Calculated properties

According to r2SCAN meta-GGA, the (100) surface of NiCu2Si (I-4m2) (7.2 Å film) has a vacuum work function of 4.78 eV.

According to revTPSS, a neutral Mg-on-Sn antisite in MgGa2SnN4 (Pm) (32-atom cell) (remark: doubtful: the moment doesn't fit the electron count, so bands are partly filled on this k-mesh) has a calculated largest spacing between adjacent energy levels near the Fermi level of 0.909 eV and a calculated gap between the highest occupied and lowest unoccupied levels of 0.000 eV.

According to r2SCAN meta-GGA, a neutral vacancy on the B sublattice (site 2 of 2) in huntite-type LaFe₃B₄O₁₂ (40-atom cell, chemical potentials of the pure elements) (remark: not the ground state; doubtful) has a formation energy of 8.32 eV.

According to rMS-RPBEl, Al incorporated on the Ga sublattice in β-GaS (1 of 16 replaced) has a calculated largest spacing between adjacent energy levels near the Fermi level of 1.850 eV and a calculated gap between the highest occupied and lowest unoccupied levels of 1.850 eV. As measured, undoped GaS (beta polytype, hexagonal, P63/mmc) has a band gap of 2.59 eV (77 K).

According to r2SCAN+D4, a (112̄0)-oriented surface of ordered Cd₀.₅Zn₀.₅S₀.₇₅Se₀.₂₅ (R3m) (film thickness 4.0 Å) has an ionization potential of 6.20 eV.

At the r2SCAN+rVV10 level, Ni incorporated on the Mn sublattice in CsMnF₄ (P4/n) (1 of 4 replaced) shows a total spin moment m_s of the cell of 13 μ_B and a max. atomic spin moment m_s of 3.322 μ_B.

At the HSE06 hybrid DFT level, a (100)-oriented surface of GaB₄As₅ (Imm2) (film thickness 6.9 Å) shows an ionization potential of 5.66 eV.

At the LAK level, a neutral Os interstitial in NbOsSb (F-43m) (24-atom cell) (remark: doubtful: the moment doesn't fit the electron count, so bands are partly filled on this k-mesh) shows a total spin moment m_s of the cell of 1.778 μ_B and a max. atomic spin moment m_s of 0.222 μ_B.